First-principles data

Within GGA-PBEsol, intermetallic Zr3HgAl in Cmmm is found to have a formation energy per atom of -0.33 eV per atom.

lead(II) oxide (PbO) in C2/c was studied in r2SCAN+rVV10, where its formation energy per atom equals -1.25 eV per atom. When PbO (litharge, P4/nmm) is measured, the formation enthalpy is -219 kJ/mol (298 K).

sodium triniobate (NaNb3O8) in Cm was studied in r2SCAN meta-GGA, where its formation energy per atom equals -2.81 eV per atom.

intermetallic Rb3Ga5Al4 in I-4m2 was studied in r2SCAN meta-GGA, where its formation energy per atom equals -0.15 eV per atom.

lead chloride iodide (PbICl) in P-62m was studied in r2SCAN+rVV10, where its formation energy per atom equals -1.08 eV per atom.

Within r2SCAN meta-GGA, the sodium calcium phosphide NaCaP in F-43m is found to have a formation energy per atom of -1.00 eV per atom.

gold(I) chloride (AuCl) in Cmme was studied in vdW-DF-cx, where its formation energy per atom equals -0.21 eV per atom. Measurements on AuCl (I41/amd) find a formation enthalpy of -35 kJ/mol (298 K).

GdF3 in P63/mmc was studied in r2SCAN meta-GGA, where its formation energy per atom equals -4.36 eV per atom. In the lab, GdF3 (Pnma) shows a formation enthalpy of -1699 kJ/mol (298.15 K, fluorine bomb calorimetry).

Within r2SCAN+rVV10, ordered ZnTe0.5Se0.5 in I-42d is found to have a formation energy per atom of -0.67 eV per atom.

Within r2SCAN meta-GGA, the nickel aluminum germanide Ni2AlGe in Fm-3m is found to have a formation energy per atom of -0.35 eV per atom.

tetragonal AuCsI3 was studied in r2SCAN meta-GGA, where its formation energy per atom equals -0.84 eV per atom.

Within r2SCAN meta-GGA, Th2Re3Tc in P63/mmc is found to have a formation energy per atom of -0.12 eV per atom.

Within r2SCAN+rVV10, YBiTe4 in P4/nmm is found to have a formation energy per atom of -0.75 eV per atom.

the yttrium tin carbide Y3SnC in Pm-3m was studied in r2SCAN+rVV10, where its formation energy per atom equals -0.81 eV per atom.

YLaCCl2 in P3m1 was studied in HSE06+D3, where its formation energy per atom equals -1.67 eV per atom.

Li3NbO4 in I-43m was studied in PBE0, where its formation energy per atom equals -2.52 eV per atom.

Within r2SCAN meta-GGA, Zn2PdO3 in P42/mmc is found to have a formation energy per atom of -1.24 eV per atom.

Within GGA-PBEsol, RaAu in Cmcm is found to have a formation energy per atom of -0.59 eV per atom.

RbLiO in P4/nmm was studied in r2SCAN+rVV10, where its formation energy per atom equals -1.55 eV per atom.

Ba2LaSb2 in P-3m1 was studied in r2SCAN+rVV10, where its formation energy per atom equals -1.15 eV per atom.

Within r2SCAN+rVV10, CaSiH in Cmcm is found to have a formation energy per atom of -0.50 eV per atom.

Within r2SCAN+rVV10, ordered Rb0.5K0.5Te in P63/mmc is found to have a formation energy per atom of -1.00 eV per atom.

LuCaON in P4/mmm was studied in HSE06 hybrid DFT, where its formation energy per atom equals -2.35 eV per atom.

HCl in Cmc21 was studied in r2SCAN+rVV10, where its formation energy per atom equals -0.63 eV per atom.